First-principles data

A sheet of graphite (C) (space group P63/mmc) (3 layers) was studied in rVV10 (remark: doubtful), where its WF equals 4.35 eV. Experiment gives C (graphene, P63/mmc) a work function of 4.34 eV (monolayer, film).
A (11-20)-oriented surface of TiTaCAl (space group R3m) (6.1 Å film) was studied in optB88-vdW, where its WF equals 3.83 eV.
Within DFT (PBEsol), a (11-20)-oriented surface of FePt (iron platinum) (space group R-3m) (9.4 Å film) is found to have a WF of 4.70 eV.
A (010)-oriented surface of titanium molybdenum phosphide TiMoP2 (space group Imm2) (9.8 Å film) was studied in DFT-LDA, where its WF equals 4.84 eV.
A (010)-oriented surface of NbMo5 intermetallic (space group Cmmm) (4.5 Å film) was studied in DFT (PBE), where its WF equals 4.54 eV.
The (110) surface of alpha-WB (space group I41/amd) (5.6 Å film) was studied in DFT (PBE), where its WF equals 4.73 eV.
The (001) surface of IrO2 (space group P42/mnm) (4.8 Å film) was studied in DFT (PBEsol), where its WF equals 4.92 eV.
The (110) surface of RuCoPtNi (space group P4mm) (3.7 Å film) was studied in r2SCAN meta-GGA (remark: doubtful), where its WF equals 5.00 eV.
A (110) thin film of Ta (elemental tantalum) (about 14 Å thick, with Ti for the outermost Ta) was studied in DFT-LDA (remark: doubtful), where its WF equals 4.43 eV.
A (110)-oriented surface of RuCoGa2 intermetallic (space group P4/mmm) (4.1 Å film) was studied in DFT-LDA, where its WF equals 4.99 eV.
A (10-10)-oriented surface of titanium tantalum carbide TiTaC2 (space group R-3m) (3.6 Å film) was studied in DFT (PBEsol), where its WF equals 3.73 eV.
Within DFT-LDA, a free-standing 2D crystal of copper gallium iodide CuGaI4 (space group C2/m) (1 layer) is found to have a WF of 5.09 eV.